## Os$_{4}$Pt$_{5}$ [I4/mmm, #139]
r2SCAN+rVV10 results
computed band gap: 0.00 eV

## PdGe$_{2}$ [Cmce, #64], uniaxially strained by +1.5% along [001]
HSE results
computed band gap: 0.00 eV

## CrPt$_{4}$NiP [P4/mmm, #123]
HSE results
computed band gap: 0.00 eV

## tetragonal CaCrCoC2 [I-4m2]
r²SCAN results
computed band gap: 0.00 eV

## AgH$_{4}$C$_{2}$N$_{3}$Se$_{2}$ [P2$_{1}$/c, #14], with the lattice vectors of AgH$_{4}$C$_{2}$N$_{3}$S$_{2}$
revPBE0 results
computed band gap: 3.81 eV

## Ag$_{6}$CdGa [P4/mmm, #123]
HSE results
computed band gap: 0.00 eV

## TaW$_{3}$S$_{5}$Te$_{3}$ [P3m1, #156], -0.75% biaxial strain parallel to (0001)
HSE06+D3(BJ) results
computed band gap: 0.00 eV

## NaSrCoH6 [F-43m]
B3PW91 results
computed band gap: 4.58 eV

## In2CS [I-42d], +4.5% uniaxial strain along [110], other dimensions held
r²SCAN results
computed band gap: 0.65 eV

## MgAu$_{2}$Ga [P6$_{3}$/mmc, #194], +1% biaxial strain parallel to (11$\bar{2}$0)
r²SCAN results
computed band gap: 0.00 eV

## Pt$_{5}$PbP [P4/mmm, #123], +2.4% biaxial strain parallel to (110)
GGA-PBEsol results
computed band gap: 0.00 eV

## Li$_{2}$MgI$_{4}$ [Cmmm, #65]
GW (G0W0 from r2SCAN) results
computed band gap: 5.41 eV

## L12 Ni3Sn [Pm-3m], -1% biaxial strain in the (001) plane
HSE results
computed band gap: 0.00 eV
experiment: unstrained Ni3Sn (P63/mmc): band gap = 0 eV (metallic, no gap)

## 1T-PdSe$_{2}$ [P$\bar{3}$m1, #164], uniaxially strained by +1% along [1$\bar{1}$00]
HSE results
computed band gap: 0.00 eV
experiment: unstrained PdSe2 (layered pentagonal, Pbca): band gap = 0.5 eV (optical transmission and reflection)

## Mn$_{4}$FeAl$_{2}$O [P$\bar{3}$m1, #164]
TASK results
computed band gap: 0.00 eV

## ordered Cd$_{0.6}$Hg$_{0.4}$S$_{0.8}$Se$_{0.2}$ [Imm2, #44]
GGA-PBEsol results
computed band gap: 0.00 eV

## ordered CdSe$_{0.5}$Te$_{0.5}$ [Cm, #8], with the lattice vectors of Sn$_{2}$SeTe
rev-vdW-DF2 results
computed band gap: 0.65 eV

## Sc2Ag [I4/mmm], on the lattice of Sc2Zn
r²SCAN results
computed band gap: 0.00 eV

## Al4CO4 [Cmc21], +4.5% shear strain between [010] and [100]
DD-RSH-CAM results
computed band gap: 6.48 eV

## NbSnS$_{2}$Se$_{2}$ [P$\bar{3}$m1, #164]
HSE results
computed band gap: 0.00 eV

## LaMgGa$_{4}$ [P6/mmm, #191]
r²SCAN results
computed band gap: 0.00 eV

## BaLaFeAsO$_{6}$ [Cm, #8]
PBEsol+SOC results
computed band gap: 0.00 eV

## La$_{2}$AuCu [Pmc2$_{1}$, #26]
HSE results
computed band gap: 0.00 eV

## TiV2NiSi2 [R-3m], -3% biaxial strain in the (0001) plane
r²SCAN results
computed band gap: 0.00 eV